- lithium gold iodide LiAuI4 in #14: HSE06 calculated least direct gap 1.37 eV
- calcium hafnium nitride CaHfN2 in #166: HSE06 calculated least direct gap 2.34 eV
- cesium manganese chromium fluoride CsMnCrF6 in #91: r2SCAN+U calculated least direct gap 2.55 eV
- actinium(III) iodide in #176: HSE06 calculated least direct gap 3.73 eV
- Rb2Al2Se3S in P1: HSE06 calculated least direct gap 3.87 eV
- NaSbSe2 in #7: r2SCANh calculated least direct gap 1.27 eV, density 4.44 g/cm³; vs measured: NaSbSe2 (Fm-3m): band gap = 1.3 eV (298 K, approximate); NaSbSe2 (β, NaCl type, high-temperature modification, Fm-3m): density = 4.68 g/cm³ (directly measured, not X-ray density)
- potassium aluminum telluride KAlTe2 in #140: HSE06 calculated least direct gap 2.55 eV
- lanthanum(III) fluoride in #176: HSE06 calculated least direct gap 9.83 eV; vs measured: LaF3 (P-3c1): band gap = 11.2 eV (at an unstated temperature)
- Rb2La2Ti3O10 in I4/mmm: r²SCAN calculated least direct gap 2.64 eV
- MoYBO6 in #4: HSE06 calculated least direct gap 4.90 eV
- Sn2Hf5Te2Se10 in #6: HSE06 calculated least direct gap 1.10 eV
- Rb2O2 in P-62m: HSE06 calculated least direct gap 3.75 eV
- ordered CsI0.5Br0.5 in #123: HSE06 calculated least direct gap 4.77 eV, density 4.27 g/cm³, energy above competing phases 37 meV/atom
- Cs2NaSmCl6 in Fm-3m: HSE06 (remark: 4f levels left out) calculated least direct gap 6.38 eV
- lithium niobium vanadium oxide Li2NbVO4 in #194: r²SCAN calculated least direct gap 0.27 eV
- BeLiSbO3 in #2: HSE06 calculated least direct gap 4.80 eV
- cesium calcium hydride Cs2CaH4 in #139: HSE06 calculated least direct gap 4.09 eV
- CsRbSr2F6 in R3: GGA-PBE calculated least direct gap 5.93 eV
- intermetallic Cs2ThBi2 in #72: HSE06 calculated least direct gap 1.13 eV
- mercury iron fluoride HgFeF3 in #12: r2SCAN+U calculated least direct gap 1.89 eV
- indium hafnium tungsten oxide In2HfWO8 in #1: r2SCANh calculated least direct gap 4.05 eV, density 8.41 g/cm³
- ordered HfSnSe2.5S0.5 in #31: HSE06+D3 calculated least direct gap 1.26 eV, density 6.80 g/cm³, energy above competing phases 30 meV/atom
- potassium gold sulfide KAu5S4 in #87: HSE06 calculated least direct gap 1.80 eV, density 6.57 g/cm³, energy above competing phases 63 meV/atom
- lead(IV) fluoride in #148: r²SCAN calculated least direct gap 3.07 eV